formula & symmetry & case & functional & remark & E$_f$ [eV/atom] & experiment \\
\hline
barium rhenium hydride (BaReH$_9$) & P6$_3$/mmc, #194 & - & PET-OMat-S+D3(BJ) (machine-learned potential) & - & -0.33 & - \\
iron monoarsenide (FeAs) & P6$_3$/mmc, #194 & initial symmetry P63/mmc & PET-OMat-S (machine-learned potential) & - & -0.14 & FeAs (westerveldite, Pnma): formation enthalpy -43.51 kJ/mol, or -0.2255 eV/atom (298.15 K) \\
Mg$_2$SeTe$_4$Zn$_3$ & R3m, #160 & - & PET-OMAD-S+D3(BJ) (machine-learned potential) & - & -0.51 & - \\
Al$_2$BaCa$_3$Nb$_2$O$_{12}$ & I4mm, #107 & - & r²SCAN & - & -3.18 & - \\
O$_8$Ti$_3$Zr & Pm, #6 & - & GGA-PBEsol & doubtful: it includes the strain energy of another functional's geometry & -3.11 & - \\
strontium titanium trioxide (SrTiO$_3$) & P4mm, #99 & - & DFT-LDA & - & -3.60 & SrTiO3 (Pm-3m): formation enthalpy -1671 kJ/mol (298 K, Kubaschewski's thermochemical tables) \\
KPb$_2$ & Fd-3m, #227 & - & SevenNet-0 (machine-learned potential) & - & -0.20 & - \\
Cr$_2$NbSi$_6$ & C222, #21 & - & BLYP & doubtful: it includes the strain energy of another functional's geometry & 0.04 & - \\